{"compound": "antifluorite lithia", "method": "HSE06 hybrid DFT", "remark": "without LO-TO splitting", "highest-frequency Γ mode without LO–TO splitting [cm⁻¹]": 542, "measured": "highest zone-centre phonon 520 cm⁻¹ (antifluorite, powder, Raman spectroscopy)"}
{"compound": "AgBC4N4", "space_group": "P-43m", "method": "r2SCAN meta-GGA", "electronic part of the relative permittivity (εel)": 2.44, "frequency of the lowest-lying optic mode at the zone centre [cm⁻¹]": 40, "highest zone-centre vibrational frequency including the LO shift [cm⁻¹]": 2321}